According to DD-r2SCANH+SOC, MgZn4SeTe4 (space group #44) has a calculated E_gap of 2.5 eV.
According to PBE0-1/3, Al4P2AsSb (space group Pmm2) (at 0.5 GPa) has a calculated E_gap of 2.2 eV.
According to DFT (PBEsol), HfTiPt2W2 (space group #44) (in the HfTiNi2W2 lattice) has a calculated E_gap of 0.0 eV.
According to hybrid DFT (HSE06), MgHf2Ir (space group Fm-3m) has a calculated E_gap of 0.0 eV.
According to HSEsol, Rb4H2O2BrCl (space group #6) has a calculated E_gap of 5.0 eV.
According to hybrid DFT (HSE06), HgZn3STe3 (space group P3m1) (+2.4% biaxial strain in the (10-10) plane) has a calculated E_gap of 0.3 eV.
At the DFT (PBEsol) level, Hf2GeN4 (space group #122) shows a calculated E_gap of 1.5 eV.
According to DFT (r2SCAN), Sr4Sb2O (space group #107) has a calculated E_gap of 1.4 eV.
According to N12, BiTe3 (space group #123) has a calculated E_gap of 0.0 eV.
At the DFT (r2SCAN) level, ilmenite-type ZnSnO3 (space group R-3) shows a calculated E_gap of 2.2 eV. Experimentally, ZnSnO3 (R-3) has an optical gap of 3.7 eV (at an unstated temperature, by optical absorption).
According to hybrid DFT (HSE06), Ca2Ge4AsP3 (space group Pm) (+6.75% shear strain between [010] and [001]) has a calculated E_gap of 0.0 eV.
According to revM11, MgCd3Se4 (space group Cm) has a calculated E_gap of 6.3 eV.
At the CAM-B3LYP level, Tl2MnSnTe4 (space group #121) shows a calculated E_gap of 3.6 eV.
At the DFT (r2SCAN) level, MgPb4SeTe4 (space group Imm2) (on the lattice of MgHg4SeTe4) shows a calculated E_gap of 0.0 eV.
At the DFT (r2SCAN) level, LuCuSi (space group P63mc) (+3% biaxial strain in the (0001) plane, other dimensions held) shows a calculated E_gap of 0.0 eV.
At the hybrid DFT (HSE06) level, cubic CeO2 (uniaxial strain ∥ [110]: +0.8%) shows a calculated E_gap of 3.5 eV. Experimentally, unstrained CeO2 (fluorite, Fm-3m) has a band gap of 3.23 eV (diffuse reflectance).
At the hybrid DFT (HSE06) level, CuZr2 (space group #12) shows a calculated E_gap of 0.0 eV. As measured, CuZr2 (I4/mmm) has a band gap of 0 eV (a metal, no gap).
According to hybrid DFT (HSE06), LaZnHfAs3 (space group #11) has a calculated E_gap of 0.0 eV.
According to PBEsol+DMFT, Mg3TiAg4 (space group P4/mmm) has a calculated E_gap of 0.0 eV.
According to hybrid DFT (HSE06), ordered Sc0.5Al0.5N (space group #65) has a calculated E_gap of 3.7 eV.
According to HISS, In2Al3AsBi4 (space group #160) (in the In2Al3AsSb4 lattice) has a calculated E_gap of 0.0 eV.
According to hybrid DFT (HSE06), MgCdPtO4 (space group #74) has a calculated E_gap of 2.7 eV.
According to r2SCAN+rVV10, PtO2 (space group R-3m) has a calculated E_gap of 1.5 eV. Measurements on PtO2 (P-3m1) find a band gap of 1.8 eV (nanostructure, quoted from Jin et al.).
According to TASK, Ba3Bi2 (space group #164) has a calculated E_gap of 1.0 eV.
According to mTASK, Hg2InAlBr4 (space group #1) (in the Hg2InAlCl4 lattice) has a calculated E_gap of 1.8 eV.
According to hybrid DFT (HSE06), Ga3P2As (space group #156) ((0001) in-plane biaxial strain of -3%) has a calculated E_gap of 1.7 eV.
At the rVV10 level, Te2O2I7Br (space group #1) (in the W2O2I7Br lattice) shows a calculated E_gap of 0.2 eV.
According to r2SCAN+D3(BJ), BaZnSi (space group #187) has a calculated E_gap of 0.0 eV.
At the hybrid DFT (HSE06) level, Be3Zn2Te5 (space group R3m) shows a calculated E_gap of 2.5 eV.
At the hybrid DFT (HSE06) level, HfZrBi2S2 (space group #44) shows a calculated E_gap of 0.0 eV.
At the rVV10 level, ordered Sn0.5Ge0.5O (space group #99) ((001) in-plane biaxial strain of -3%) shows a calculated E_gap of 0.6 eV.
At the DFT (r2SCAN) level, Hf3Se4Te2 (space group #164) shows a calculated E_gap of 0.0 eV.